First-principles data

Calculations on Cs2TiBr5I (#107) (+0.5% (110) biaxial strain) with HSE06 yield a mean atomic volume of 38.5 Å³/atom.
With MACE-MPA-0 (machine-learned potential), we obtain for CuSbAs2 (#122) a stiffness matrix element C44 of 22.16 GPa, a ν (Hill average) of 0.375, a longitudinal sound velocity vl (polycrystalline) of 3.901 km s⁻¹, a polycrystalline shear wave velocity of 1.746 km s⁻¹ and a θD from elastic constants of 201.1 K.
Experimentally, Ba3SnO (Pm-3m) has a = 5.444 Å (single crystal, 295 K, single-crystal XRD). Calculations on antiperovskite Ba3SnO (Pm-3m) with r2SCAN yield an a-axis lattice constant of 5.468 Å, a density of 5.554 g/cm^3, a mean distance to the closest neighbouring atom of 2.960 Å and a mean bond length at the Ba site for 2-fold coordination of 2.734 Å.
Calculations on In4NSb3 (#25) with HSE06 yield an electronic DOS in a window of about ±0.2 eV centered on the Fermi energy of 0.079 states/eV per atom.
Calculations on Pt2NiZn (#65) with HSE06 yield an electronic DOS in a window of about ±0.2 eV centered on the Fermi energy of 0.666 states/eV per atom, an average electron speed at the Fermi level of 4.403 10⁵ m/s, a polycrystalline shear modulus in the Voigt-Reuss-Hill approximation of 75.16 GPa, a polycrystalline Young's modulus (Hill) of 201.9 GPa, a ν (Hill average) of 0.343 and a longitudinal sound velocity vl (polycrystalline) of 4.466 km s⁻¹.
Calculations on Pt4Ni6LiAu (#139) with r2SCAN (remark: doubtful) yield a mean atomic volume of 13.0 Å³/atom.
Calculations on MgCd3S2Te2 (#8) with r²SCAN50 yield a calculated lowest direct band-gap energy E_dir of 4.011 eV.
With rVV10, we obtain for AuPSe2 (P1) a mean atomic volume of 24.6 Å³/atom.
With r2SCAN, we obtain for Lu2InGe (#38) an electronic DOS in a window of about ±0.2 eV centered on the Fermi energy of 0.522 states/eV per atom, an average electron speed at the Fermi level of 4.678 10⁵ m/s, a direction-averaged Drude plasma frequency of 3.825 eV and an orientation-averaged ρλ product of 17.28 10⁻¹⁶ Ω m².
Calculations on LiInSe2 (#115) with HSE06 yield a mean atomic volume of 26.1 Å³/atom.
Calculations on BaNiPF (#129) (+1.6% equibiaxial strain in (001), other strain components zero) with BEEF-vdW yield an electronic DOS in a window of about ±0.2 eV centered on the Fermi energy of 0.426 states/eV per atom, a strain energy per atom of 3.421 meV atom⁻¹ and an average in-plane stress (σxx + σyy)/2 (tensile > 0) of 2.119 GPa.
In the lab, unstrained TiS (P63/mmc) shows a volume of 15.18 Å³/atom (diffraction). With r²SCAN+rVV10, we obtain for TiS (P63/mmc) (-0.8% biaxial strain in the (10-10) plane) a mean atomic volume of 14.6 Å³/atom.
With MACE-MPA-0 (machine-learned potential), we obtain for CdS (#160) (+0.75% (0001) biaxial strain) a softest optical mode frequency at q = 0 (negative if unstable) of 27.82 cm-1.
Calculations on Pb2MgS3 (#164) with PET-OMat-S (machine-learned potential) (remark: without LO-TO splitting) yield a highest-frequency Γ mode without LO–TO splitting of 262 cm-1.
Calculations on Ru4PtNi (#65) (in the Fe4PtNi lattice) with MVS yield an electronic DOS in a window of about ±0.2 eV centered on the Fermi energy of 0.871 states/eV per atom.
Calculations on ZnAlAsSe (#160) (-1.5% (0001) biaxial strain) with GW (G₀W₀@r²SCAN) yield a calculated Eg of 2.72 eV.